DFT-PBEsol run on HfTi4CN4 (Imm2, no. 44), on the lattice of HfZr4CN4 finished: mean distance to the nearest neighbour = 2.231 Å, mean distance from the Ti site to its 6 nearest neighbours = 2.287 Å
DFT-PBEsol run on MgNb3 (Pm-3n), +2% biaxial strain in the (001) plane finished: density of states within about 0.2 eV of the Fermi level = 1.277 states/eV per atom, energy relative to the unstrained cell = 1.345 meV/atom, mean in-plane stress, positive in tension = 2.327 GPa
DFT-HSE06 run on AgTaO3 (R3c, no. 161) finished: calculated band gap = 3.3 eV
PBE+U run on KTl2NiF6 (C2/m, no. 12) finished: formation energy = -2.2 eV per atom
rev-vdW-DF2 run on YGe2SbTe5 (P3m1, no. 156), -1.5% biaxial strain in the (0001) plane finished: energy relative to the unstrained cell = 3.452 meV/atom, mean in-plane stress, positive in tension = -1.222 GPa
MACE-MPA-0 (machine-learned potential) run on TaNbCo6 (P4/mmm), +0.8% uniaxial strain along [001] finished: volume = 12 Å³ per atom
MACE-MPA-0 (machine-learned potential) run on rock salt GeSe (Fm-3m, no. 225), at 2 GPa finished: volume = 22 Å³ per atom [measured: GeSe (Pnma) at ambient pressure: volume = 22.91 Å³/atom (diffraction)]
DFT-PBE run on NiCuAl2 (P4/mmm, no. 123), -3% biaxial strain in the (110) plane finished: volume = 12 Å³ per atom
DFT-PBEsol run on Al2TaNbO8 (Cm), +2% uniaxial strain along [100] finished: longest distance from O to its first shell of neighbours = 2.000 Å, mean transverse strain = -0.633 %
GFN1-xTB (tight binding) run on 4H-SiC (P63mc, no. 186), at 10 GPa (remark: without LO-TO splitting) finished: highest zone-center phonon frequency = 809 cm⁻¹ [measured: SiC (3-layer polytype, F-43m) at ambient pressure: highest zone-centre phonon = 795 cm⁻¹ (Raman)]
PET-MAD-S 1.6 (machine-learned potential) run on W2HfSnSe8 (C2/m, no. 12) finished: lowest optical phonon at the zone centre (negative if imaginary) = -134.9 cm⁻¹
DFT-PBEsol run on ordered CdSe0.25Te0.75 (R3m, no. 160), +1% biaxial strain in the (10-10) plane (remark: doubtful: the gap is so narrow that the bands may be inverted) finished: hole mass (harmonic mean over directions) = 0.093 m_e
r2SCAN+rVV10 run on BiSbSe2Te (R3m, no. 160) finished: calculated smallest direct gap = 0.448 eV [measured: BiSbSe2Te (alloy, R-3m): band gap = 0.16 eV (300 K, onset of infrared transmittance)]
PBE+U run on Li3FeNi4O8 (C2/m) finished: calculated gap between filled and empty bands at the mesh's k-points, which can be wider than the band gap (0 if under 0.1 eV) = 0.00 eV
DFT-r2SCAN run on ordered HfW0.5Mo0.5N2 (C2/m, no. 12) finished: shortest distance from Hf to its first shell of neighbours = 2.243 Å, longest distance from Hf to its first shell of neighbours = 2.262 Å
DFT (LDA) run on ordered W0.25Mo0.75Te2 (Imm2, no. 44) (remark: doubtful: it includes the strain energy of another functional's geometry) finished: formation energy = -0.2 eV per atom
DFT-PBE run on B2 AuZn finished: density of states within about 0.2 eV of the Fermi level = 0.245 states/eV per atom, mean Fermi velocity = 14.52 10⁵ m/s, Drude plasma energy (mean over directions) = 9.337 eV, resistivity times mean free path, ρλ (mean over directions) = 8.359 10⁻¹⁶ Ω m²
DFT-PBEsol run on Mg6S4SeTe (P3m1, no. 156) finished: hole mass (harmonic mean over directions) = 0.453 m_e, shear modulus (Hill average) = 15.89 GPa, Young's modulus (Hill average) = 43.17 GPa, elastic constant C11 = 75.15 GPa, elastic constant C12 = 42.80 GPa
MACE-MPA-0 (machine-learned potential) run on Sr2LaRuO6 (R-3) (remark: not the ground state) finished: shear modulus (Hill average) = 35.24 GPa, Young's modulus (Hill average) = 95.92 GPa, elastic constant C11 = 197.9 GPa, elastic constant C12 = 97.98 GPa, elastic constant C13 = 73.98 GPa, elastic constant C33 = 160.0 GPa
DFT-PBEsol run on GaAlNP (P3m1, no. 156), -3% biaxial strain in the (10-10) plane finished: energy relative to the unstrained cell = 19.24 meV/atom, mean in-plane stress, positive in tension = -6.909 GPa
DFT-PBE run on Si6C5Ge (Cm), -1.2% biaxial strain in the (001) plane finished: density of states within about 0.4 eV of the Fermi level = 0.085 states/eV per atom, energy relative to the unstrained cell = 4.700 meV/atom, mean in-plane stress, positive in tension = -4.784 GPa
PET-OMat-S (machine-learned potential) run on Hf6TaB7 (C2/m, no. 12) finished: lowest optical phonon at the zone centre (negative if imaginary) = 84.87 cm⁻¹
r2SCAN+rVV10 run on TaPI (P-6m2, no. 187) (remark: doubtful: it includes the strain energy of another functional's geometry) finished: formation energy = -0.3 eV per atom
WC run on ordered In0.8Ga0.2P (R3m, no. 160) finished: calculated band gap = 0.5 eV [measured: In0.8Ga0.2P (alloy, F-43m): band gap = 1.54 eV (single crystal, 300 K, direct, absorption)]
DFT-PBEsol run on Zn2InAlO5 (P63/mmc), -1% biaxial strain in the (0001) plane finished: lowest optical phonon at the zone centre (negative if imaginary) = 37.53 cm⁻¹, mean electronic relative permittivity = 4.229, long-wavelength refractive index (mean over directions) = 2.057, birefringence (extraordinary less ordinary index) = -0.018
PET-OMAD-S (machine-learned potential) run on Al5P4As (I-4) (remark: without LO-TO splitting) finished: highest zone-center phonon frequency = 427 cm⁻¹
DFT-PBEsol run on Cd6S5Se (P3m1), +1.6% biaxial strain in the (10-10) plane finished: calculated band gap = 0.6 eV
DFT-PBE run on ZrMoN2 (P-3m1, no. 164), +1.5% biaxial strain in the (0001) plane, other dimensions held finished: calculated band gap = 0.0 eV
WC run on Au3Cd (Fm-3m, no. 225) finished: calculated band gap = 0.0 eV
PBE+SOC run on PdPTe (Cm, no. 8), +2% uniaxial strain along [100] (remark: doubtful: the run may have ended in a false, metastable or unconverged electronic or spin state) finished: density of states within about 0.2 eV of the Fermi level = 1.120 states/eV per atom, mean Fermi velocity = 2.369 10⁵ m/s
HSE06@PBE run on ordered AlSe0.5S0.5 (P3m1, no. 156), +1.5% biaxial strain in the (0001) plane finished: calculated smallest direct gap = 2.877 eV
HSE06+SOC run on SnSSe, isolated sheet finished: calculated band gap = 1.5 eV